crystal	space group	case	experiment	method	remark	result
PtAgF6	R-3	H(i)^{0} center, cell size N_atoms = 32	-	r2SCAN meta-GGA	-	largest displacement of a host atom 0.443 angstrom
W5Mo4	-	(100)-cut slab, ca. 9 Å thick, outermost tungsten exchanged for tantalum	-	GGA-PBEsol	-	average nearest-neighbor distance 2.650 angstrom; thickness excluding van der Waals radii 7.999 angstrom; nearest-neighbor distance between a substituted site and the rest of the film 2.622 angstrom
(001) CoPd2 surface	I4/mmm	22.2 Å slab	-	GGA-PBEsol	-	surface energy σ 1.77 J m-2
LiCN4H2O	P-1	two-dimensional (2D) nanosheet, number of layers: 1	-	r2SCAN+D4	-	ionization energy 5.94 eV
(11-20) La2GaAl2Ge surface	P-6m2	6.5 Å slab	-	HSE06 hybrid DFT	-	work function φ 3.75 eV
IrRhCo2	I-4m2	(100) surface, 7.2 Å film	-	HSE06 hybrid DFT	-	magnetic moment per atom 1.56 μ_B/atom
CaHfO3	R-3	-	CaHfO3 (Pnma): formation enthalpy -433 kcal/mol (298 K)	r2SCAN meta-GGA	-	ΔE_f -3.62 eV per atom
monoclinic CoGeO3	-	-	ordered moment 2.86 μB (single crystal, for Co, 3 K, single-crystal neutron diffraction)	GGA-PBEsol	-	highest spin magnetic moment among all atomic sites 2.546 μB
Si2GeN4	P21/m	-	-	HSE06 hybrid DFT	-	calculated bandgap 5.32 eV
RbLiCl2	Cmcm	neutral Cl-on-Li antisite, 48-atom cell	-	r2SCAN0	-	calculated energy of the lowest unoccupied state relative to the highest occupied state 4.158 eV
Sc3Cu4Sn2	P31m	V(Cu)^{0} center (6-fold site), cell size N_atoms = 27	-	HSEsol	-	density of states N(E) averaged over approximately E_F ± 0.4 eV 0.467 states/eV per atom
Mo3Rh5	Amm2	V(Rh)^{0} center (site 2 of 3), cell size N_atoms = 32	-	GGA-PBEsol	-	density of states N(E) averaged over approximately E_F ± 0.4 eV 0.827 states/eV per atom
(101) HfTaAg surface	P4/nmm	12.8 Å slab	-	PET-OMat-S (machine-learned potential)	-	surface energy σ 1.87 J m-2
GeScBiTe4	I-4m2	-	-	SCAN	doubtful: it includes the strain energy of another functional's geometry	ΔE_f -0.44 eV per atom
HfTiCr4	F-43m	Hf(Cr)^{0} center, 24-atom supercell, referenced to the pure elements	-	SCAN	doubtful: it includes the strain energy of another functional's geometry	formation enthalpy 1.25 eV
(11-20) KNaCu2Te2 surface	P-3m1	8.8 Å slab	-	DFT-LDA	-	ionization energy 4.46 eV
NbWSi3C5	P3m1	neutral C vacancy (site 4 of 5), 40-atom cell	-	r2SCAN meta-GGA	-	density of states N(E) averaged over approximately E_F ± 0.4 eV 0.236 states/eV per atom
Hf3Sn2S5Se5	P3m1	In(Sn) center (site 2 of 2), site fraction 1/6	-	rVV10	doubtful	substitution energy 0.32 eV
MnAl	-	(100) film, about 8 Å thick (on the ordered crystal's own axes), with Sn for the outermost Al	-	GGA-PBEsol	-	average nearest-neighbor distance 2.610 angstrom; thickness excluding van der Waals radii 7.682 angstrom; nearest-neighbor distance between a substituted site and the rest of the film 2.708 angstrom
ReTe2	-	V(Te)^{0} center (site 1 of 4) in a sheet, cell size N_atoms = 36	-	r2SCAN meta-GGA	-	calculated max. energy gap near E_F 0.498 eV; calculated energy of the lowest unoccupied state relative to the highest occupied state 0.498 eV
montebrasite (LiHAlPO5)	-	V(Al)^{0} center (site 2 of 2), cell size N_atoms = 36	-	r2SCAN meta-GGA	doubtful: differences from other cells or methods may come from unequal k-meshes, smearings or other settings	highest spin magnetic moment among all atomic sites 0.402 μB
(100) Na2PdH4 surface	I4/mmm	13.1 Å slab	-	HISS	-	calculated smallest direct gap 3.956 eV
(010) InGaP2 surface	Cm	8.0 Å slab	-	GGA-PBEsol	-	ionization energy 5.30 eV
SrZrSe3	Pnma	As(Se) center (next to 3 Zr), site fraction 1/24	-	r2SCAN meta-GGA	-	lattice constant a 8.950 angstrom; unit-cell edge length b 3.990 angstrom; c lattice constant 14.63 angstrom; average nearest-neighbor distance at the 3-coordinate dopant site 2.673 angstrom; volumetric strain based on volume per atom -0.452 %
Ag3In4Sn	P3m1	-	-	r2SCAN meta-GGA	-	lattice constant a 3.185 angstrom; c lattice constant 20.82 angstrom
Ga2O3	Pbcn	(010) surface, 10.0 Å film	-	HSE06 hybrid DFT	-	average nearest-neighbor distance 1.904 angstrom; slab thickness d between the centres of the outermost atoms 9.473 angstrom; shortest interatomic contact 1.806 angstrom
TiPdGe	P31m	Mn substituting for Ti, 1 in 9	-	HSE06 hybrid DFT	doubtful: the cell isn't fully relaxed	substitution energy 0.86 eV
TiRhPtZn	I-4m2	-	-	HISS	-	calculated bandgap 0.00 eV
CaGe2	-	(11-20) film, about 10 Å thick	-	MS-PBEl	-	work function φ 3.54 eV
(11-20) SnGeSiO6 surface	P312	9.6 Å slab	-	GGA-PBEsol	-	ionization energy 7.82 eV
NbAl2	P2/m	-	-	SCAN	-	density of states N(E) averaged over approximately E_F ± 0.4 eV 0.400 states/eV per atom
(110) Ru2CoNi2Al5 surface	P4/mmm	4.2 Å slab	-	PBEsol+SOC	doubtful	magnetic moment per atom 0.05 μ_B/atom